Calculated properties

MnAuIn in I4mm, #107 was studied in GGA-PBEsol, where its magnetic moment equals 1.2 Bohr magnetons per atom.
Within r²SCAN, Ti$_3$Ga in I4/mmm, #139 is found to have an electronic DOS in a window of about ±0.2 eV centered on the Fermi energy of 0.845 states/eV per atom and an average v$_F$ of 2.736 10⁵ m/s.
WGaCl$_6$ in F$\bar{4}$3m, #216 was studied in PET-MAD-S 1.6 (machine-learned potential), where its atomic volume equals 28 Å³ per atom.
C$_6$H$_7$BrO$_3$ in P1, #1 was studied in HLE17 (remark: doubtful), where its m$_h$* (harmonic average over directions) equals 5.685 m0.
Al$_3$B$_4$Sb$_5$As$_2$ in Imm2, #44 was studied in PET-OMAD-S (machine-learned potential), where its atomic volume equals 21 Å³ per atom.
Within HSE, Pb$_4$HfZr$_3$S$_{12}$ in Pm, #6 is found to have an avg. NN distance at the Pb site (4 neighbors) of 2.861 Å.
Within AM05, FePd$_5$Sb in P4/mmm, #123 (-2.25% axial strain in the [110] direction) is found to have an electronic DOS in a window of about ±0.4 eV centered on the Fermi energy of 0.551 states/eV per atom and a highest spin moment of any atom of 3.305 μ_B.
Within r²SCAN, Li$_3$BiO$_4$ in I4/mmm, #139 is found to have a m$_e$* of 0.69 m0.
Within PBEsol+DMFT, Hf2V3Os in R-3m is found to have a highest long-lived on-site d-electron moment in the paramagnetic (PM) phase of 0.179 μ_B, a max. instantaneous d moment of 1.882 μ_B and a m*/m$_{band}$ of 1.150.
Sc$_2$Pt$_6$B in Fm$\bar{3}$m, #225 was studied in SCAN (remark: doubtful: it includes the strain energy of another functional's geometry), where its ΔH$_f$ equals -1.1 eV per atom.
Within GGA-PBEsol, MnFeCo$_3$Ni$_3$ in Cccm, #66 (biaxially strained by +2% in the (001) plane) is found to have an electronic DOS in a window of about ±0.4 eV centered on the Fermi energy of 1.238 states/eV per atom, a near-E$_F$ spin polarization of -8.85 %, a highest spin moment of any atom of 2.687 μ_B, a strain energy E$_s$ of 5.045 meV atom⁻¹ and a mean in-plane stress σ$_∥$ (positive = tensile) of 3.603 GPa.
Hf2SnV2S10 in P-3m1 was studied in GGA-PBEsol, where its highest spin moment of any atom equals 1.422 μ_B.
RbNaMoF$_6$ in P312, #149 was studied in SevenNet-0 (machine-learned potential) (remark: without LO-TO splitting), where its highest-frequency Γ mode without LO–TO splitting equals 541 1/cm.
Within GW (G0W0 from PBEsol), h-BN in P6$_3$/mmc, #194 (biaxially strained by -1.5% in the (0001) plane) is found to have a theoretical band gap E$_g$ of 5.3 eV. Experimentally, unstrained BN (hexagonal, P63/mmc) has a band gap of 5.9 eV (direct).
ZrMo$_2$Se$_8$ in P$\bar{3}$m1, #164 was studied in rVV10 (remark: doubtful: the cell is unstable against strain in DFT), where its elastic constant C$_{11}$ equals 14.30 GPa, its elastic constant C$_{12}$ equals 93.36 GPa, its elastic constant C$_{13}$ equals 19.05 GPa, its elastic constant C$_{33}$ equals 23.72 GPa and its elastic constant C$_{44}$ equals -27.69 GPa.
Be4FeGe in F-43m was studied in PBEsol+DMFT, where its highest long-lived on-site d-electron moment in the paramagnetic (PM) phase equals 0.079 μ_B, its max. instantaneous d moment equals 1.583 μ_B and its m*/m$_{band}$ equals 1.073.
CoAu$_2$In$_2$ in P3m1, #156 was studied in GGA-PBEsol, where its elastic constant C$_{13}$ equals 79.44 GPa, its elastic constant C$_{33}$ equals 184.6 GPa, its elastic constant C$_{44}$ equals 37.99 GPa, its highest spin moment of any atom equals 0.992 μ_B, its Poisson's ratio (Voigt–Reuss–Hill average) equals 0.380 and its speed of sound (longitudinal, polycrystalline) equals 3.561 km/s.
C6H8N3O5Re in P-1 (at 4 GPa) was studied in HSE06+D3(BJ), where its atomic volume equals 9 Å³ per atom. In experiments on C6H8N3O5Re (P-1) at ambient pressure, the volume is 10.56 Å³/atom (292 K, diffraction).
Within GGA-PBEsol, Ba$_2$LuBiO$_6$ in C2/m, #12 is found to have a m$_e$* of 0.35 m0.
Within HSE, CdBiAsO5 in P-1 (-1.5% biaxial strain in the (001) plane) is found to have a theoretical band gap E$_g$ of 4.4 eV.
Pt$_3$CuNiAl$_3$ in I4mm, #107 (biaxially strained by -2% in the (100) plane) was studied in r²SCAN, where its atomic volume equals 14 Å³ per atom.
Within LDA, Sm$_2$ZnSi in P4/mmm, #123 (remark: doubtful) is found to have an electronic DOS in a window of about ±0.2 eV centered on the Fermi energy of 5.457 states/eV per atom.
Within r²SCAN, BaMg2Ag4 in I4/mmm is found to have a reflectance R at λ = 589 nm of 72.56 %, a refractive index at 589 nm of 1.394, an optical constant k at λ = 589 nm of 3.820, a refractive index at 193 nm of 0.893 and an optical constant k at λ = 193 nm of 1.280.
TiPtSe$_2$Te$_2$ in P3m1, #156 (+3% axial strain in the [1$\bar{1}$00] direction) was studied in r2SCAN+D3(BJ), where its electronic DOS in a window of about ±0.2 eV centered on the Fermi energy equals 0.363 states/eV per atom, its strain energy E$_s$ equals 6.027 meV atom⁻¹ and its stress along the uniaxial loading direction (positive for tension) equals 2.595 GPa.
C$_4$H$_9$Cl$_2$F$_3$O$_3$PSSb in P2$_1$/c, #14 was studied in MS-PBEl (remark: doubtful: it includes the strain energy of another functional's geometry), where its ΔH$_f$ equals -0.7 eV per atom.
Within vdW-DF-C09, ZnPb2Sn2Te5 in R3m is found to have an electronic DOS in a window of about ±0.2 eV centered on the Fermi energy of 0.085 states/eV per atom.
TaNi$_3$Si$_2$ in C2/m, #12 was studied in GGA-PBEsol, where its atomic volume equals 12 Å³ per atom.
Within PBEsol+DMFT, C$_2$H$_8$MnN$_2$O$_4$Te$_2$ in P2$_1$/c, #14 (at a pressure of 8 GPa) is found to have a highest long-lived on-site d-electron moment in the paramagnetic (PM) phase of 4.784 μ_B and a max. instantaneous d moment of 4.807 μ_B.
Within LDA, Rh8Ag in I4/mmm (on the lattice of Pt8Ag) is found to have an electronic DOS in a window of about ±0.2 eV centered on the Fermi energy of 1.685 states/eV per atom.
Mn$_2$B$_2$Ga in Cmmm, #65 was studied in LDA, where its electronic DOS in a window of about ±0.2 eV centered on the Fermi energy equals 0.771 states/eV per atom and its highest spin moment of any atom equals 0.000 μ_B.
Within r2SCAN+D4, C$_8$H$_2$F$_4$Se$_4$ in C2/m, #12 (at a pressure of 4.5 GPa) is found to have an atomic volume of 14 Å³ per atom.
Within LDA, Tl$_2$IrBr$_5$ in P4/mmm, #123 is found to have an atomic volume of 30 Å³ per atom.